SnSi5 (P3m1, #156)
functional: PET-MAD-S 1.6 (machine-learned potential)
elastic modulus C44: 39.34 GPa

GeTe, two-dimensional (2D) nanosheet
functional: PW91
conduction band minimum below the vacuum level: 3.4 eV

NbP (I41md, #109)
functional: PET-MAD-S 1.6 (machine-learned potential)
remark: without LO-TO splitting
maximum zone-center phonon frequency (no LO-TO splitting): 359 cm⁻¹
experiment: highest zone-centre phonon = 391 cm⁻¹ (single crystal, Raman at room temperature)

Ti2W5 (Fmmm, #69), uniaxial strain ε = -1% along [100]
functional: PBEsol
a-axis lattice constant: 3.115 Å
lattice constant b: 4.497 Å
c-axis lattice parameter: 31.21 Å
density ρ: 15.42 g/cm³
average nearest-neighbor distance: 2.712 Å
shortest center-to-vertex distance in the W coordination polyhedron: 2.702 Å